{"compound": "TaZrSi2", "space_group": "R-3m", "method": "MACE-MPA-0 (machine-learned potential)", "lowest optical phonon at the zone centre (negative if imaginary) [cm⁻¹]": 133.9}
{"compound": "Cd3ZnTe4", "space_group": "P-43m", "method": "PBEsol", "density [g/cm³]": 5.811, "mean distance to the nearest neighbour [Å]": 2.710, "lattice constant a [Å]": 6.390, "mean distance from the Te site to its 4 nearest neighbours [Å]": 2.769}
{"compound": "Sb4S3Te3", "space_group": "R3m", "method": "LDA", "volume [Å³ per atom]": 27}
{"compound": "ZrWSi2", "space_group": "Pmmm", "system": "at 9 GPa", "method": "r2SCAN", "volume [Å³ per atom]": 15}
{"compound": "CdHgZn2S4", "space_group": "P3m1", "method": "PBE", "volume [Å³ per atom]": 23}
{"compound": "PZT 50/50", "space_group": "R3m", "system": "+1% biaxial strain in the (0001) plane, other dimensions held", "method": "mBJ", "calculated band gap [eV]": 3.2}
{"compound": "PbWSe4", "space_group": "P2/m", "method": "LDA", "density of states within about 0.2 eV of the Fermi level [states/eV per atom]": 0.366}
{"compound": "CdZn4Se5", "space_group": "R3m", "method": "B3LYP", "calculated band gap [eV]": 2.2, "measured": "Cd0.2Zn0.8Se (alloy, zincblende, F-43m): band gap 2.37 eV (film, 300 K, spectroscopic ellipsometry)"}
{"compound": "TiVO4", "space_group": "P-421m", "system": "+1.5% biaxial strain in the (001) plane, other dimensions held", "method": "LAK", "density of states within about 0.4 eV of the Fermi level [states/eV per atom]": 0.253, "spin polarisation near the Fermi level [%]": 99.48, "largest spin moment on one atom [μB]": 1.001}
{"compound": "BaTaO3", "space_group": "Pm-3m", "method": "PBE", "volume [Å³ per atom]": 14}
{"compound": "Cr3MoO12", "space_group": "Pmm2", "method": "LDA", "remark": "doubtful: it includes the strain energy of another functional's geometry", "formation energy [eV per atom]": -2.0}
{"compound": "rock-salt hafnium nitride", "method": "RPBE", "density of states within about 0.2 eV of the Fermi level [states/eV per atom]": 0.303, "mean Fermi velocity [10⁵ m/s]": 10.88}
{"compound": "zinc oxide", "space_group": "F-43m", "system": "-0.5% biaxial strain in the (111) plane", "method": "Tersoff (force field)", "lowest optical phonon at the zone centre (negative if imaginary) [cm⁻¹]": 665.6}
{"compound": "anatase-type ZrO2", "space_group": "I41/amd", "method": "PBEsol", "formation energy [eV per atom]": -3.5, "measured": "ZrO2 (phase not stated): formation enthalpy -1097 kJ/mol (298 K)"}
{"compound": "zirconium germanate", "space_group": "Pmc21", "method": "MACE-MPA-0 (machine-learned potential)", "lowest optical phonon at the zone centre (negative if imaginary) [cm⁻¹]": 74.57}
{"compound": "CdZnSeTe", "space_group": "P3m1", "system": "-4.5% uniaxial strain along [1-100]", "method": "HSE06+D3(BJ)", "calculated band gap [eV]": 1.4}
{"compound": "WC-type niobium nitride", "space_group": "P-6m2", "system": "-1% uniaxial strain along [0001]", "method": "LDA", "density of states within about 0.2 eV of the Fermi level [states/eV per atom]": 0.129, "energy relative to the unstrained cell [meV/atom]": 2.618, "uniaxial stress, positive in tension [GPa]": -7.983}
{"compound": "ZrNbW2N4", "space_group": "Pmm2", "system": "-1.5% biaxial strain in the (001) plane", "method": "r2SCAN", "longest distance from N to its first shell of neighbours [Å]": 2.270, "strain normal to the (001) plane [%]": 1.051}
{"compound": "strontium subnitride", "space_group": "R-3m", "method": "PBE", "density [g/cm³]": 3.510, "mean distance to the nearest neighbour [Å]": 2.611, "lattice constant a [Å]": 3.850, "lattice constant c [Å]": 20.93, "mean distance from the Sr site to its 3 nearest neighbours [Å]": 2.611, "measured": "density 3.547 g/cm³ (X-ray), a = 3.85 Å"}
{"compound": "TiHfCN", "space_group": "P4/mmm", "method": "PBEsol", "lowest optical phonon at the zone centre (negative if imaginary) [cm⁻¹]": 224.0}
{"compound": "Ti2SiGe", "space_group": "C2/m", "system": "-3.6% biaxial strain in the (001) plane", "method": "PBEsol", "lattice constant a [Å]": 8.084, "lattice constant b [Å]": 3.497, "lattice constant c [Å]": 4.502, "density [g/cm³]": 5.614, "mean distance to the nearest neighbour [Å]": 2.551, "shortest distance from Si to its first shell of neighbours [Å]": 2.541}
{"compound": "PbSnSSe", "space_group": "R3m", "method": "PBE", "volume [Å³ per atom]": 27}
{"compound": "RuNi2Si6", "space_group": "I4/mmm", "method": "PET-OMat-S (machine-learned potential)", "elastic constant C44 [GPa]": 47.90, "Poisson's ratio (Hill average)": 0.392, "longitudinal speed of sound in a polycrystal [km/s]": 6.292, "transverse speed of sound in a polycrystal [km/s]": 2.654, "elastic Debye temperature [K]": 371.2}
{"compound": "HfNbN2", "space_group": "P4/mmm", "method": "RPBE+SOC", "remark": "doubtful", "mean Fermi velocity [10⁵ m/s]": 8.371}
{"compound": "ZnCdGa4O8", "space_group": "F-43m", "method": "PBE", "mean electron effective mass [electron masses]": 0.20}
{"compound": "In4AlGa3N7P", "space_group": "Pm", "system": "+4.5% biaxial strain in the (001) plane, other dimensions held", "method": "PBE", "energy relative to the unstrained cell [meV/atom]": 47.97, "mean in-plane stress, positive in tension [GPa]": 10.73}
{"compound": "CdInGaTe4", "space_group": "P222", "method": "PBEsol", "mean electron effective mass [electron masses]": 0.10}
{"compound": "CaZrCo5Ni5", "space_group": "Cmm2", "method": "PBE", "density of states within about 0.4 eV of the Fermi level [states/eV per atom]": 1.225, "spin polarisation near the Fermi level [%]": -51.33, "largest spin moment on one atom [μB]": 1.456}
{"compound": "TaMoN2Br2", "space_group": "P-6m2", "method": "PBE+D3(BJ)", "lowest optical phonon at the zone centre (negative if imaginary) [cm⁻¹]": -420.3}
{"compound": "tungsten disulfide", "system": "free-standing 2D crystal, -2% biaxial strain in its plane", "method": "SevenNet-0+D3(BJ) (machine-learned potential)", "remark": "without LO-TO splitting", "highest zone-center phonon frequency [cm⁻¹]": 423}
{"compound": "CdZn5Se3Te3", "space_group": "P3m1", "method": "Stillinger-Weber (force field)", "elastic constant C44 [GPa]": 24.12, "Poisson's ratio (Hill average)": 0.318, "longitudinal speed of sound in a polycrystal [km/s]": 4.335, "transverse speed of sound in a polycrystal [km/s]": 2.240, "elastic Debye temperature [K]": 251.1}
{"compound": "BaSrFeBiO6", "space_group": "F-43m", "method": "r2SCAN", "largest spin moment on one atom [μB]": 2.878}